BaS2 (C2/c): theory against experiment

### Volume
| source | value | notes |
|---|---|---|
| PBE+D3 | 29.43 Å³/atom | calculated |
| HSEsol | 28.54 Å³/atom | calculated |
| DFT (PBE) | 29.96 Å³/atom | calculated |
| DFT (r2SCAN) | 29.8 Å³/atom | calculated |
| DFT (LDA) | 27.5 Å³/atom | calculated |
| WC | 28.57 Å³/atom | calculated |
| AM05 | 28.84 Å³/atom | calculated |
| DFT (PBEsol) | 28.24 Å³/atom | calculated |
| PET-OMAD-S+D3(BJ) (machine-learned potential) | 27.22 Å³/atom | calculated |
| MACE-MPA-0 (machine-learned potential) | 30.66 Å³/atom | calculated |
| hybrid DFT (HSE06) | 29.71 Å³/atom | calculated |
| r²SCAN+D4 | 29.41 Å³/atom | calculated |
| PET-OMAD-S (machine-learned potential) | 28.44 Å³/atom | calculated |
| rev-vdW-DF2 | 29.01 Å³/atom | calculated |
| experiment | 29.04 Å³/atom | diffraction |

### Density
| source | value | notes |
|---|---|---|
| hybrid DFT (HSE06) | 3.75 g/cm³ | calculated |
| r²SCANh | 3.75 g/cm³ | calculated |
| DFT (LDA) | 4.085 g/cm³ | calculated |
| r²SCAN+rVV10 | 3.82 g/cm³ | calculated |
| rev-vdW-DF2 | 3.84 g/cm³ | calculated |
| DFT (PBE) | 3.72 g/cm³ | calculated |
| DFT (PBEsol) | 3.948 g/cm³ | calculated |
| DFT (r2SCAN) | 3.74 g/cm³ | calculated |
| HSEsol | 3.9 g/cm³ | calculated |
| experiment | 3.84 g/cm³ | YbS2 type, single crystal, X-ray density, X-ray diffraction |